Simulation summary

[r2SCAN meta-GGA] CoNi3Ge2Si2 (Amm2), neutral Si vacancy (10-fold site), 32-atom cell: near-Fermi-level density of states (DOS, window half-width ≈ 0.4 eV) = 0.437 states/eV per atom
[HSE06 hybrid DFT] orthorhombic ZrCdTlF7 (No. 63), In_Cd, 1 out of 4: a-axis lattice constant = 6.895 angstrom, length of lattice vector b = 11.29 angstrom, unit-cell parameter c = 8.591 angstrom, average distance from the dopant site to its 7 nearest neighbors = 2.347 angstrom, ΔV_atom/V_atom = 1.416 %
[HSE06 hybrid DFT] (0 1 0) monoclinic InHgCuTe3 surface (No. 8), thickness t = 8.9 Å: calculated band gap E_g = 1.48 eV
[HISS] MgLaNi2P2 (P-3m1), Zn substituting for Mg, 1 in 4: near-Fermi-level density of states (DOS, window half-width ≈ 0.4 eV) = 0.306 states/eV per atom
[r2SCAN meta-GGA] tetragonal Pd4CoFe (No. 123): volume = 14.0 Å^3/atom
[r2SCAN meta-GGA] B20 AlPt: a-axis lattice constant = 4.878 angstrom, crystal density = 12.71 g/cc, average nearest-neighbor distance = 2.604 angstrom, closest atom–atom distance = 2.604 angstrom [lab value: a = 4.866 Å (FeSi type), density = 12.8 g/cm³ (X-ray)]
[DFT (PBEsol)] H2V2O5 (C2/m), (100) surface, 11.9 Å film: surface energy = 0.43 J/m^2
[r2SCAN meta-GGA] trigonal Ga6SbAs5 (No. 157), Be_Ga (site 2 of 3), 1 out of 18: a-axis lattice constant = 6.972 angstrom, unit-cell parameter c = 6.642 angstrom, average distance from the dopant site to its 4 nearest neighbors = 2.312 angstrom, ΔV_atom/V_atom = -1.612 %
[rVV10] triclinic CaSb2F12 (No. 2) (remark: without LO-TO splitting): top zone-centre optical mode = 647 cm-1
[r2SCAN meta-GGA] orthorhombic ordered Cd0.25Zn0.75Se (No. 38): calculated widest band gap in the vicinity of the Fermi level = 1.464 eV, calculated energy gap between occupied and unoccupied states = 1.464 eV [lab value: Cd0.25Zn0.75Se (alloy, F-43m): band gap = 2.46 eV (film, 15 K, photoluminescence)]
[DFT (PBEsol)] hexagonal AuTi4N3 (No. 194): ΔH_f = -1.59 eV/atom
[DFT (PBEsol)] (1 0 0) tetragonal TiCeGe surface (No. 129), thickness t = 4.0 Å: near-Fermi-level density of states (DOS, window half-width ≈ 0.2 eV) = 3.732 states/eV per atom, spin polarization near the Fermi level = 71.84 %, maximum site-projected spin moment = 0.880 μB
[vdW-DF-cx] NbRu3Ni2Al4 (Amm2), neutral Nb vacancy, 40-atom cell: near-Fermi-level density of states (DOS, window half-width ≈ 0.4 eV) = 0.344 states/eV per atom
[r2SCAN meta-GGA] Sc2S (P4/nmm): near-Fermi-level density of states (DOS, window half-width ≈ 0.2 eV) = 0.715 states/eV per atom
[DFT (PBEsol)] monoclinic Ni3Co3PdMn (No. 6): ΔH_f = 0.06 eV/atom
[DFT-LDA] monoclinic AlGa5Sb6 (No. 6), Ga_Sb (q = 0) (site 2 of 6), 24-atom simulation cell: calculated energy gap between occupied and unoccupied states = 0.000 eV
[r2SCAN meta-GGA] PdAu6Sn (P-6m2), Sb substituting for Sn, 1 in 6: substitution energy = 0.47 eV
[DFT (PBEsol)] (1 0 0) monoclinic Ni2Pt4Fe3 surface (No. 12), thickness t = 7.8 Å: surface energy = 2.39 J/m^2
[PET-MAD-S 1.6 (machine-learned potential)] TaMoC2 (P4/mmm): alloy formation enthalpy from the Fm-3m parent compounds TaC and MoC = -1.689 meV atom⁻¹
[HSE06 hybrid DFT] tetragonal InCu3 (No. 139), Pd_Cu (site 2 of 2), 1 out of 24: substitution energy = -1.09 eV
[mBEEF] trigonal ordered WSe0.5Te1.5 (No. 164), W_Te (q = 0) (site 1 of 3), pure-element reservoirs, 48-atom supercell (remark: doubtful: it includes the strain energy of another functional's geometry): formation enthalpy = 4.75 eV
[DFT (PBEsol)] SrTl, (110) film, about 8 Å thick, with Li for the outermost Sr: near-Fermi-level density of states (DOS, window half-width ≈ 0.2 eV) = 0.741 states/eV per atom
[vdW-DF] cubic PbSiO3 (lead(II) metasilicate) (No. 221): Voigt–Reuss–Hill shear modulus = 107.5 GPa, Young's modulus (Voigt–Reuss–Hill average) = 268.6 GPa, stiffness matrix element C11 = 237.6 GPa, stiffness matrix element C12 = 148.6 GPa, stiffness matrix element C44 = 191.4 GPa, Voigt-Reuss-Hill Poisson ratio ν_VRH = 0.249 [lab value: PbSiO3 (amorphous): Young's modulus = 44.08 GPa]
[r2SCAN meta-GGA] InBi3Sb2Te9, two-dimensional crystal (remark: doubtful): E_vac − E_CBM = 4.54 eV
[r2SCAN meta-GGA] orthorhombic ruthenium diboride, C_B, 1 out of 16: substitution energy = 1.97 eV
[HSE06 hybrid DFT] IrW, thin (110)-oriented layer, parent-cubic {100} orientation, with a thickness of about 8 Å: calculated band gap E_g = 0.00 eV
[DFT (PBEsol)] (1 0 1) tetragonal Ga2MoNb2 surface (No. 127), thickness t = 7.8 Å: near-Fermi-level density of states (DOS, window half-width ≈ 0.2 eV) = 0.600 states/eV per atom
[r2SCAN meta-GGA] (1 0 0) orthorhombic LuB2C surface (No. 55), thickness t = 13.3 Å: surface energy = 2.75 J/m^2
[r2SCAN+rVV10] (1 0 0) tetragonal MnCuCs2Cl6 surface (No. 139), thickness t = 14.4 Å: maximum site-projected spin moment = 4.374 μB
[r2SCAN meta-GGA] (0 1 0) orthorhombic GaZn3Cu surface (No. 63), thickness t = 11.5 Å: surface energy = 1.02 J/m^2
[r2SCAN+rVV10] AuSnBi2 (P4/nmm), Mn substituting for Bi (5-fold site), 1 in 16: near-Fermi-level density of states (DOS, window half-width ≈ 0.4 eV) = 0.508 states/eV per atom, spin polarization near the Fermi level = -2.26 %, net μ_spin per cell = 3.863 μB, maximum site-projected spin moment = 4.312 μB
[r2SCAN+SOC] hexagonal Rh6LaSi3Sb (No. 187), Pb_Si, 1 out of 9 (remark: doubtful: it includes the strain energy of another functional's geometry): substitution energy = 1.96 eV